CuAu-ordered Ga2PAs (under +1% of biaxial strain in the (001) plane) was studied in PBE, where its calculated widest gap near the Fermi level equals 0.688 eV and its calculated gap between filled and empty levels equals 0.688 eV. As measured, unstrained Ga2PAs (alloy, F-43m) has a band gap of 2.0 eV (300 K).
The (001) surface of monoclinic ZrO2 in P21/c (10.4 Å film) was studied in SCAN, where its ionization energy equals 7.35 eV.
Zr3Si3N8 in C2 was studied in PBE0@PBE, where its calculated band gap equals 3.57 eV.
ZrGeO4 in P21/c was studied in PBE0, where its calculated band gap equals 5.43 eV.
Within PBEsol, AlNbTiC(10-10) in P-3m1 (8.0 Å film) is found to have a work function of 4.01 eV.
Within PET-MAD-S 1.6 (machine-learned potential), SiGe(11-20) in P-6m2 (7.8 Å film, hydrogen-capped) is found to have a surface energy relative to the bulk and H2 molecules of 0.336 J/m².
Within PBE, the (110) surface of Ba2Te3 in I41md (7.0 Å film) is found to have a mean distance to the nearest neighbour of 3.158 Å, a distance between the film's outermost nuclei of 5.899 Å and a shortest distance between two atoms of 2.789 Å.
A (0001) slab of lonsdaleite (carbon) in P6_3/mmc (8.3 Å film, hydrogen-capped) was studied in r2SCAN, where its ionization energy equals 3.36 eV.
Within PBE, a neutral hafnium-site vacancy (8-fold site) in SnHf2SiO8 in I-4m2 (24-atom cell) is found to have a mean outward shift of the defect site's first shell of neighbours of 0.282 Å and a largest shift of a host atom of 0.399 Å.
Within PBE, zinc blende cadmium sulphide(110) (6.2 Å film) is found to have a calculated band gap of 1.74 eV. In the lab, bulk CdS (sphalerite, F-43m) shows a band gap of 2.42 eV (298 K).
Within PBE, MgSn2O3 in P21/m is found to have a calculated smallest direct gap of 1.246 eV.
Within PBEsol, PbCd(11-20) in P-6m2 (8.5 Å film) is found to have a work function of 3.76 eV.